phonons alone in PBEsol, with the spins held in order, at 300 K run on Fe2AlB2 MAB phase finished: phonon-limited mean free path of electrons at 300 K = 5.8 nm, phonon-limited resistivity at 300 K = 31.79 μΩ cm [measured: resistivity 230 μΩ cm (polycrystal, 295 K)]
phonons alone in PBEsol, with the spins held in order, at 300 K run on Fe-Zn compound Fe3Zn10 (space group #42) finished: phonon-limited mean free path of electrons at 300 K = 5.8 nm, phonon-limited resistivity at 300 K = 48.70 μΩ cm